DFT results

At the MACE-MPA-0 (machine-learned potential) level, MgPb$_4$S$_4$Se (C2/m, No. 12) shows a formation energy of -0.68 eV per atom.
At the r2SCAN level, In$_2$Ga$_6$As$_2$Bi$_5$Sb (Fmm2, No. 42) shows a formation energy of -0.10 eV per atom.
At the PET-OMAD-S (machine-learned potential) level, TiMo$_4$ (R$\bar{3}$m, No. 166) shows a formation energy of -0.14 eV per atom.
According to r2SCAN, TlSe-type InGaSe2 (I4/mcm) has a formation energy of -0.59 eV per atom.
According to PBEsol, Mg4FeRh5 (P4/mmm) has a formation energy of -0.32 eV per atom.
According to r2SCAN, VCu$_2$ (P6/mmm, No. 191) has a formation energy of 0.07 eV per atom.
According to PET-OMAD-S (machine-learned potential), PdAuIn$_2$ (P4/mmm, No. 123) has a formation energy of -0.30 eV per atom.
At the SevenNet-0 (machine-learned potential) level, Sr$_2$CaTaO$_6$ (C2/m, No. 12) shows a formation energy of -2.85 eV per atom.
According to PBEsol, MgZr2ScRu2 (I4mm) has a formation energy of -0.40 eV per atom.
At the HSE06 level, Ca3Cu2Ga9 (Immm) shows a formation energy of -0.41 eV per atom.
At the LDA level, bismuth oxyselenide (Bi$_2$O$_2$Se) (C2/c, No. 15) shows a formation energy of -0.86 eV per atom. Measurements on Bi2O2Se (I4/mmm) find a formation enthalpy of -438 kJ/mol (give or take 0.035, at 298 K, from decomposition pressures).
According to HSE06, Mg$_2$Cd$_8$S$_6$TeSe$_3$ (Pm, No. 6) has a formation energy of -0.83 eV per atom.
At the SevenNet-0 (machine-learned potential) level, Nb4WMo5 (P4/mmm) shows a formation energy of -0.18 eV per atom.
At the SCAN level, Na$_3$TlI$_4$ (Cmmm, No. 65) shows a formation energy of -1.37 eV per atom.
At the BEEF-vdW level, V5W4Ru (P4/mmm) (remark: doubtful: it includes the strain energy of another functional's geometry) shows a formation energy of -0.13 eV per atom.
According to r2SCAN, ScRhPtIn (I$\bar{4}$m2, No. 119) has a formation energy of -0.98 eV per atom.